Crystal, Symmetry, Case, Theory, Volume [A^3/atom], measured
CdAg₂Sc, Fm3̄m, -, RPBE, 20, -
GaCo₃Ta₂, P6₃/mmc, -, DFT (PBE), 13, -
ZnCu₂Ni, P4/mmm, +1% biaxial strain in the (001) plane, r2SCAN meta-GGA, 12, unstrained ZnCu2Ni (P4/mmm): volume 12.01 Å³/atom (diffraction)
MnZnNa₂O₄, P6̄m2, -, DFT (PBE), 13, -
Ge₃Si₅C₄, P3m1, -, DFT (PBE), 15, -
α-lithia, -, at 6 GPa, r2SCAN meta-GGA, 8, Li2O (Fm-3m) at ambient pressure: volume 8.23 Å³/atom (diffraction)
NbBa₂InO₆, P4/mmm, at 1.5 GPa, MACE-MPA-0 (machine-learned potential), 15, -
TaNb3N4, R-3m, at 7.5 GPa, DFT (PBEsol), 10, -
Ti₂NbHfO₈, Pmmm, +2% biaxial strain in the (100) plane, MACE-MPA-0 (machine-learned potential), 12, -
LiNbO3, C2/m, +1.6% uniaxial strain along [010], DFT-LDA, 11, unstrained LiNbO3 (R3c): volume 10.55 Å³/atom (diffraction)
cupric sulfide, P4₂/mmc, -, MACE-MPA-0 (machine-learned potential), 18, CuS (P63/mmc): volume 16.97 Å³/atom (diffraction)
Y6ScGaN8, P2/m, -2.4% biaxial strain in the (001) plane, DFT (PBEsol), 13, -
Cs2ReCl6, Fm-3m, -, DFT-LDA, 26, volume 29.96 Å³/atom (diffraction)
NiCu7In4, P-3m1, at 4 GPa, r2SCAN meta-GGA, 14, -
Bi2SbCl, R-3m, -, PET-OMat-S (machine-learned potential), 30, -
Sn3SiO8, Pmmm, +2% biaxial strain in the (010) plane, PET-OMat-S (machine-learned potential), 12, -
R-niobia, C2/m, -1% uniaxial strain along [100], PET-OMat-S (machine-learned potential), 15, unstrained Nb2O5 (C2/m): volume 14.64 Å³/atom (diffraction)
CdLaLiAs₂, Pmmm, -, DFT (PBEsol), 21, -
L11 CuNi, -, -, EAM (force field), 11, -
3C-carborundum, F4̄3m, +3% biaxial strain in the (111) plane, Tersoff (force field), 10, unstrained SiC (F-43m): volume 10.35 Å³/atom (diffraction)
Ru₂PbSrO₆, Pmma, Pmma order with 33% unlike pairs, DFT (PBE), 13, -
CoPt₂CrO₄, P1̄, +0.8% biaxial strain in the (010) plane, PET-OMat-S (machine-learned potential), 11, -
monoclinic caesium hydrogen sulfate, -, -, DFT (PBE), 18, volume 16.35 Å³/atom (diffraction)
chalcopyrite magnesium silicon diphosphide, I4̄2d, -, PW91, 22, volume 20.65 Å³/atom (diffraction)
GaIn₄As₅, Imm2, -, PET-MAD-S 1.6+D3(BJ) (machine-learned potential), 27, -
cubic perovskite cesium tin triiodide, -, -, DFT (PBE), 50, "CsSnI3 (Pnma): volume 43.59 Å³/atom (300 K, diffraction)"
TaMoP2Cl2, P-6m2, at 4 GPa, vdW-DF, 18, -
BiNbBaNaO₆, F4̄3m, -, MACE-MPA-0 (machine-learned potential), 15, -
MnNi3, P4/mmm, -1.6% uniaxial strain along [001], DFT (PBE), 11, unstrained MnNi3 (Pm-3m): volume 11.60 Å³/atom (diffraction)
SnGeO₄, Cmmm, +3% biaxial strain in the (001) plane, DFT (PBEsol), 11, -
Ti₃ZrS₈, C222, -, DFT (PBE), 21, -
BaFe2S3, Cmcm, -0.75% uniaxial strain along [100], PET-MAD-S 1.6 (machine-learned potential), 20, unstrained BaFe2S3 (Cmcm): volume 21.70 Å³/atom (diffraction)